| compound | symmetry | case | method | remark | result | measured |
|---|---|---|---|---|---|---|
| PdS$_2$Br$_6$ | #2 | at 4 GPa | r2SCAN+rVV10 | - | calculated minimum direct energy gap 0.998 eV | - |
| Cd$_4$Zn$_2$S$_3$Te$_3$ | #8 | - | evGW0@r2SCAN | - | calculated minimum direct energy gap 1.244 eV | - |
| PbCO$_3$ | #155 | fixed BaCO$_3$ cell | hybrid DFT (HSE06) | - | calculated minimum direct energy gap 4.522 eV | unstrained PbCO3 (Pnma): band gap 4.4 eV |
| Si$_4$H$_8$N$_2$S$_2$ | #15 | - | hybrid DFT (HSE06) | - | calculated minimum direct energy gap 4.738 eV | - |
| β-InSe | - | at 2 GPa | HSE06+D3 | - | calculated minimum direct energy gap 1.276 eV | InSe (P63/mmc): band gap 1.34 eV (as the energy of the lowest free exciton, at 17 K, by optical absorption, on a single crystal) |
| C$_{32}$H$_{34}$N$_2$O$_2$Te$_2$ | #2 | - | r2SCANh | - | calculated minimum direct energy gap 1.334 eV | - |
| Pb$_3$Hg$_5$Se$_8$ | #156 | fixed Pb$_3$Hg$_5$S$_8$ cell | hybrid DFT (HSE06) | - | calculated minimum direct energy gap 0.770 eV | - |
| Sn4Pb2STe5 | P3m1 | +3% uniaxial strain along [11-20], other dimensions held | hybrid DFT (HSE06) | - | calculated minimum direct energy gap 0.621 eV | - |
| MgCd5S6 | C222 | - | DFT (r2SCAN) | - | calculated minimum direct energy gap 1.901 eV | - |
| Sn2GeSi5 | Imm2 | - | HISS | - | calculated minimum direct energy gap 0.784 eV | - |
| Ag$_2$SbScSe$_4$ | #40 | fixed Ag$_2$SbGaSe$_4$ cell | WC | - | calculated minimum direct energy gap 0.734 eV | - |
| AlGaO$_3$ | #15 | - | vdW-DF-cx | - | calculated minimum direct energy gap 3.176 eV | AlGaO3 (alloy, R-3c): band gap 6.45 eV (film, XPS energy-loss onset) |
| Sc$_4$Tl$_4$Te$_7$Se | #160 | - | hybrid DFT (HSE06) | - | calculated minimum direct energy gap 0.940 eV | - |
| C54 RuAl$_2$ | - | uniaxial [010] strain of +1.2% | AM05 | doubtful: the gap is so narrow that the bands may be crossed or inverted | calculated minimum direct energy gap 1.218 eV | - |
| PbSn$_4$O$_9$ | #5 | - | evGW@r2SCAN | - | calculated minimum direct energy gap 5.093 eV | - |
| LaSrO$_2$Br | #107 | - | hybrid DFT (HSE06) | - | calculated minimum direct energy gap 4.515 eV | - |
| AlB3N4 | Amm2 | - | hybrid DFT (HSE06) | - | calculated minimum direct energy gap 7.049 eV | - |
| BaPb2Te2Se | Immm | on the lattice of SrPb2Te2Se | DFT-PBEsol | - | calculated minimum direct energy gap 1.229 eV | - |
| Tl$_2$O$_6$BrCl | #160 | - | hybrid DFT (HSE06) | - | calculated minimum direct energy gap 5.475 eV; Voigt–Reuss–Hill shear modulus 6.78 GPa; Hill Young's modulus E$_H$ 17.22 GPa; C11 32.29 GPa; C12 13.94 GPa; C13 8.60 GPa | - |
| C$_{10}$H$_6$Tl$_2$F$_4$N$_4$ | #12 | at 4 GPa | DD-r2SCANH | - | calculated minimum direct energy gap 3.742 eV | - |
| PbCd$_3$S$_4$ | #6 | +2.25% (001) biaxial strain | DFT (r2SCAN) | - | calculated minimum direct energy gap 1.936 eV | - |
| Ga$_2$Te$_5$ | #36 | - | GLLB-SC | - | calculated minimum direct energy gap 1.431 eV | Ga2Te5 (I4/m): smallest direct gap 1.36 eV (film, optical absorption corrected for scattering) |
| PtSeO4 | Cmcm | at 7.5 GPa | evGW@r2SCAN | - | calculated minimum direct energy gap 2.022 eV | - |
| C$_{24}$H$_{18}$N$_6$ | #2 | at 1.5 GPa | HSE06+D3(BJ) | - | calculated minimum direct energy gap 0.549 eV | - |